| Formula | Symmetry | Case | Functional | Remark | Highest optical phonon frequency at Γ [cm-1] | lab value |
|---|---|---|---|---|---|---|
| ScPt₂Cu | P4/mmm | - | PET-OMAD-S (machine-learned potential) | without LO-TO splitting | 246 | - |
| FeCu₃Ni₃ | R3m | - | PET-OMat-S (machine-learned potential) | without LO-TO splitting | 285 | - |
| WCu₈ | I4/mmm | - | DFT-PBEsol | without LO-TO splitting | 236 | - |
| Cd7Al3 | C2/m | - | PET-MAD-S 1.6 (machine-learned potential) | without LO-TO splitting | 196 | - |
| RuPt₆Ag₃ | P3m1 | - | MACE-MPA-0 (machine-learned potential) | without LO-TO splitting | 191 | - |
| ZrFeC₂ | P4/nmm | - | rVV10 | without LO-TO splitting | 1018 | - |
| MgLiCuSnSTe₃ | P1 | - | SevenNet-0 (machine-learned potential) | without LO-TO splitting | 352 | - |
| TiCoCu₄ | F4̄3m | - | MACE-MPA-0 (machine-learned potential) | without LO-TO splitting | 353 | - |
| Ba₃ZnP₂O | P4/mmm | - | DFT-PBEsol | without LO-TO splitting | 430 | - |
| ScGa₂Al₂ | I4/mmm | - | DFT-PBEsol | without LO-TO splitting | 329 | - |
| ZnPb₃Se₂Te₂ | R3m | - | PET-MAD-S 1.6 (machine-learned potential) | without LO-TO splitting | 152 | - |
| K₂HfTaO₆ | P4/mmm | - | DFT-PBEsol | without LO-TO splitting | 807 | - |
| C₅H₅N₃O | P1̄ | P = 8 GPa | MACE-MPA-0+D3(BJ) (machine-learned potential) | without LO-TO splitting | 3515 | - |
| Ca₃SiN₃ | R3̄ | - | MACE-MPA-0+D3(BJ) (machine-learned potential) | without LO-TO splitting | 681 | - |
| LaGa₂ | P6/mmm | -1% uniaxial strain parallel to [11̄00] | DFT-r2SCAN | without LO-TO splitting | 251 | - |
| Au3Li7 | C2/m | - | DFT-PBEsol | without LO-TO splitting | 431 | - |
| valentinite (Sb₂O₃) | - | -2.25% strain along [001], no Poisson relaxation | DFT-PBEsol | without LO-TO splitting | 655 | unstrained Sb2O3 (Pccn): highest zone-centre phonon 683.3 cm⁻¹ (powder, Raman) |
| Au2Sn3 | P63/mmc | - | PET-OMat-S (machine-learned potential) | without LO-TO splitting | 126 | - |
| MoRu₂Ni | P4/mmm | - | BEEF-vdW | without LO-TO splitting | 215 | - |
| AuCuBi₂O₂S₂ | P4̄m2 | - | rev-vdW-DF2 | without LO-TO splitting | 429 | - |
| C₆H₁₄N₄O₄Te₂ | P1̄ | P = 2 GPa | rVV10 | without LO-TO splitting | 3397 | - |
| Mg₃Au₄Al | I4/mmm | - | DFT-PBEsol | without LO-TO splitting | 286 | - |
| Zr2PtIr3Si4 | P-4m2 | - | DFT-HSE06 | without LO-TO splitting | 523 | - |
| HfZrAl4 | F-43m | - | PET-OMAD-S (machine-learned potential) | without LO-TO splitting | 485 | - |